First-principles data

Within HSE06+D3, BiHBr2 (space group P63/mmc) is found to have an atomic volume of 24.1 Å³/atom. Within PET-OMat-S+D3(BJ) (machine-learned potential), rock-salt NaF (space group Fm$\bar{3}$m) (+1.5% equibiaxial strain in (111)) is found to have an atomic volume of 12.6 Å³/atom. Measurements on unstrained NaF (Fm-3m) find a volume of 12.44 Å³/atom (303 K, diffraction). Zn$_4$BeS$_3$Te$_2$ (space group R3m) was studied in DFT-PBEsol, where its atomic volume equals 21.5 Å³/atom. Within HSE12, MnCuAs (space group P4/nmm) (remark: not the ground state; doubtful: it relaxed to a cell whose proportions differ from the given one's by over 8%) is found to have an atomic volume of 16.4 Å³/atom. Within r2SCAN+rVV10, Ge$_2$SSe$_2$Te (space group P3m1) is found to have an atomic volume of 23.3 Å³/atom. PtNb (space group Amm2) (uniaxial strain ε = +1% along [001]) was studied in SCAN+rVV10, where its atomic volume equals 16.2 Å³/atom. Within DFT (r2SCAN), AgLaOS (space group Cmme) is found to have an atomic volume of 19.7 Å³/atom. Measurements on AgLaOS (P4/nmm) find a volume of 18.53 Å³/atom (diffraction). BiInRb$_2$I$_6$ (space group R3) (under 3 GPa pressure) was studied in DFT (r2SCAN), where its atomic volume equals 40.3 Å³/atom. Within MACE-MPA-0 (machine-learned potential), Au$_5$Nb (space group Cmmm) (remark: doubtful: it relaxed to a cell whose proportions differ from the given one's by over 8%) is found to have an atomic volume of 18.1 Å³/atom. Within r2SCAN+rVV10, In2AlNSb2 (space group P3m1) (at 2 GPa) is found to have an atomic volume of 24.9 Å³/atom. PdZn$_4$Sr (space group P$\bar{6}$m2) was studied in DFT-PBEsol, where its atomic volume equals 17.9 Å³/atom. Within DFT (r2SCAN), Ga$_3$In$_3$Lu$_2$N$_8$ (space group P3m1) is found to have an atomic volume of 14.3 Å³/atom. HgW$_8$ (space group I4/mmm) was studied in DFT (r2SCAN), where its atomic volume equals 16.4 Å³/atom. Within DFT (r2SCAN), Co$_2$GaV (space group P4/mmm) is found to have an atomic volume of 11.8 Å³/atom. Experimentally, Co2GaV (Fm-3m) has a volume of 12.08 Å³/atom (diffraction). cesium iridium sulfide (CsIrS2) (space group #164) was studied in PET-MAD-S 1.6 (machine-learned potential), where its atomic volume equals 22.7 Å³/atom. Within BEEF-vdW, AuVTi$_2$ (space group Ama2) is found to have an atomic volume of 16.0 Å³/atom.